Within rev-vdW-DF2, O2SnZn (Imma) is found to have a lattice constant a of 5.488 Å, a lattice constant b of 5.570 Å, a lattice constant c of 9.035 Å, a density of 5.197 g/cm³ and a mean distance to the nearest neighbour of 2.073 Å.
Within PBEsol, CaPd5 (P6/mmm) (biaxially strained by -0.8% in the (0001) plane) is found to have a lattice constant a of 5.215 Å, a lattice constant c of 4.411 Å, a density of 9.145 g/cm³, a mean distance to the nearest neighbour of 2.696 Å, a shortest distance from Ca to its first shell of neighbours of 3.011 Å and a longest distance from Ca to its first shell of neighbours of 3.415 Å. Measurements on unstrained CaPd5 (P6/mmm) find a = 5.147, c = 4.224 Å (diffraction).
Within PBEsol, hexagonal CdTe is found to have a lattice constant a of 4.592 Å, a lattice constant c of 7.530 Å, a density of 5.797 g/cm³, a mean distance to the nearest neighbour of 2.815 Å, a shortest distance from Cd to its first shell of neighbours of 2.815 Å and a longest distance from Cd to its first shell of neighbours of 2.819 Å. When CdTe (P63mc) is measured, a = 4.57, c = 7.47 Å and the density is 5.9 g/cm³ (wurtzite, 300 K).
SSb2Te2 (R3m) was studied in PBE+D3(BJ), where its lattice constant a equals 4.144 Å, its lattice constant c equals 28.68 Å, its density equals 6.198 g/cm³ and its mean distance to the nearest neighbour equals 2.899 Å.
Within PBEsol, C4Ta2TiV (P2/m) is found to have a lattice constant a of 5.279 Å, a lattice constant b of 3.072 Å, a lattice constant c of 5.320 Å, a density of 10.39 g/cm³, a mean distance to the nearest neighbour of 2.149 Å and a β of the conventional cell of 109.6 °.
C2HfSiTa2 (P3m1) was studied in PBE, where its lattice constant a equals 3.234 Å, its lattice constant c equals 9.060 Å, its density equals 11.99 g/cm³ and its mean distance to the nearest neighbour equals 2.299 Å.
Within PBEsol, ordered Sn0.25Si0.75C (P-43m) (biaxially strained by +0.5% in the (111) plane) is found to have a lattice constant a of 4.536 Å, a density of 4.467 g/cm³, a mean distance to the nearest neighbour of 1.940 Å, a shortest distance from Si to its first shell of neighbours of 1.916 Å, a longest distance from Si to its first shell of neighbours of 1.923 Å and a strain normal to the (111) plane of -0.152 %.
Within r2SCAN, Al8Cu4Lu (I4/mmm) (biaxially strained by +0.5% in the (001) plane) is found to have a lattice constant a of 8.754 Å, a lattice constant c of 5.047 Å, a density of 5.538 g/cm³, a mean distance to the nearest neighbour of 2.612 Å, a shortest distance from Al to its first shell of neighbours of 2.542 Å and a longest distance from Al to its first shell of neighbours of 3.163 Å.
FeCoNi (P2/m) (+1.6% uniaxial strain along [001]) was studied in PBE, where its lattice constant a equals 4.345 Å, its lattice constant b equals 2.494 Å, its lattice constant c equals 6.240 Å, its density equals 8.520 g/cm³, its mean distance to the nearest neighbour equals 2.494 Å and its shortest distance from Fe to its first shell of neighbours equals 2.494 Å.
Si5Sn (P3m1) was studied in r2SCAN, where its lattice constant a equals 3.975 Å, its lattice constant c equals 9.784 Å, its density equals 3.214 g/cm³ and its mean distance to the nearest neighbour equals 2.386 Å.
Within PBE, NiPb4Tb (Cmcm) is found to have a lattice constant a of 4.332 Å, a lattice constant b of 21.85 Å and a lattice constant c of 6.740 Å.
Within PBEsol, Sc2ZnSiO6 (P21/c) is found to have a lattice constant a of 4.941 Å, a lattice constant b of 5.284 Å, a lattice constant c of 8.766 Å, a density of 4.857 g/cm³, a mean distance to the nearest neighbour of 1.871 Å and a β of the conventional cell of 123.4 °.
Within PBEsol, PbSiAs2 (R3m) is found to have a lattice constant a of 4.420 Å, a density of 6.012 g/cm³ and a mean distance to the nearest neighbour of 2.531 Å.
ordered Ga0.25Al0.75N (Pm) was studied in r2SCAN, where its lattice constant a equals 5.038 Å, its lattice constant b equals 3.125 Å, its lattice constant c equals 5.410 Å, its density equals 4.029 g/cm³, its mean distance to the nearest neighbour equals 1.894 Å and its β of the conventional cell equals 90.04 °.
N3Ta2Zr (C2/m) (P = 10 GPa) was studied in PBE, where its lattice constant a equals 13.64 Å, its lattice constant b equals 3.136 Å, its lattice constant c equals 6.251 Å, its density equals 12.63 g/cm³, its mean distance to the nearest neighbour equals 2.184 Å and its shortest distance from Zr to its first shell of neighbours equals 2.236 Å.
ordered Sn0.25Ge0.25Si0.5O2 (C2) ([100] axis strained uniaxially by +2%) was studied in PBE, where its lattice constant a equals 7.418 Å, its lattice constant b equals 7.222 Å, its lattice constant c equals 7.335 Å, its density equals 3.173 g/cm³, its mean distance to the nearest neighbour equals 1.683 Å and its shortest distance from O to its first shell of neighbours equals 1.646 Å.
Within PBEsol, AgCoGe2 (Pmn2_1) (P = 1.5 GPa) is found to have a lattice constant a of 3.365 Å, a lattice constant b of 5.779 Å, a lattice constant c of 6.164 Å, a density of 8.647 g/cm³, a mean distance to the nearest neighbour of 2.401 Å and a shortest distance from Ag to its first shell of neighbours of 2.445 Å.
Au2PdInSn4 (P2/m) (+1.5% biaxial strain in the (001) plane) was studied in r2SCAN, where its lattice constant a equals 5.673 Å, its lattice constant b equals 4.435 Å, its lattice constant c equals 7.631 Å, its density equals 9.436 g/cm³, its mean distance to the nearest neighbour equals 2.775 Å and its shortest distance from Pd to its first shell of neighbours equals 2.706 Å.
Within r2SCAN, Co6NiPt (P-6m2) is found to have a lattice constant a of 5.086 Å, a lattice constant c of 4.057 Å, a density of 11.10 g/cm³ and a mean distance to the nearest neighbour of 2.461 Å.
CN4Nb4Zr (R3m) (P = 7.5 GPa) was studied in r2SCAN, where its lattice constant a equals 3.130 Å, its lattice constant c equals 38.37 Å, its density equals 8.126 g/cm³, its mean distance to the nearest neighbour equals 2.196 Å and its mean distance from the Zr site to its 6 nearest neighbours equals 2.243 Å.
Ba2MoNiSe6 (Fm-3m) (P = 3 GPa) was studied in PBEsol, where its lattice constant a equals 9.725 Å, its density equals 6.522 g/cm³, its mean distance to the nearest neighbour equals 2.598 Å, its shortest distance from Mo to its first shell of neighbours equals 2.489 Å, its longest distance from Mo to its first shell of neighbours equals 2.489 Å and its change in volume equals -3.800 %.
Within r2SCAN, ScPb2BiO6 (Amm2) is found to have a lattice constant a of 8.297 Å, a lattice constant b of 5.921 Å, a lattice constant c of 5.977 Å, a density of 8.644 g/cm³ and a mean distance to the nearest neighbour of 2.129 Å.
AlBN2 (Pmmn) (P = 4 GPa) was studied in rev-vdW-DF2, where its lattice constant a equals 2.759 Å, its lattice constant b equals 5.082 Å, its lattice constant c equals 5.059 Å, its density equals 3.081 g/cm³, its mean distance to the nearest neighbour equals 1.558 Å and its shortest distance from B to its first shell of neighbours equals 1.461 Å.
Within PBE, ordered Hf0.4Zr0.2Ti0.4N (Imm2) is found to have a lattice constant a of 3.152 Å, a lattice constant b of 4.461 Å, a lattice constant c of 15.74 Å, a density of 9.211 g/cm³ and a mean distance to the nearest neighbour of 2.211 Å.